## AgNaO (P4/mmm)
SevenNet-0 (machine-learned potential) results
volume: 16.3 Å³/atom
experiment: AgNaO (I-4m2): volume = 17.37 Å³/atom (diffraction)

## AgCuS (Cmcm), uniaxial strain ε = +1.2% along [100]
PET-OMAD-S (machine-learned potential) results
volume: 17.6 Å³/atom
experiment: unstrained AgCuS (Cmcm): volume = 18.00 Å³/atom (diffraction)

## ZrWC2 (P4/mmm)
PET-OMat-S (machine-learned potential) results
volume: 11.6 Å³/atom

## In3P2As (C222)
PBE results
volume: 27.5 Å³/atom

## Fe4Nb4Si7 (I4/mmm)
PBE results
volume: 13.3 Å³/atom

## B1 InN
PBEsol results
volume: 12.6 Å³/atom
experiment: InN (P63mc): volume = 15.39 Å³/atom (diffraction)

## NiPt6Si (P4/mmm)
SevenNet-0 (machine-learned potential) results
volume: 14.7 Å³/atom

## Ga2AlAs2Sb (P3m1), uniaxial strain ε = +1.5% along [11-20]
PET-OMat-S (machine-learned potential) results
volume: 25.9 Å³/atom

## Li2SbVO6 (R-3)
r2SCAN+rVV10 results
volume: 9.7 Å³/atom

## NbSnBi (Cc)
PET-OMat-S (machine-learned potential) results
volume: 23.9 Å³/atom

## MgCo2O4 (Pmmn), (100) plane strained biaxially by -2.4%
r2SCAN+rVV10 results
volume: 9.1 Å³/atom

## β-BiI
PET-OMat-S+D3(BJ) (machine-learned potential) results
volume: 39.3 Å³/atom
experiment: volume = 39.78 Å³/atom (diffraction)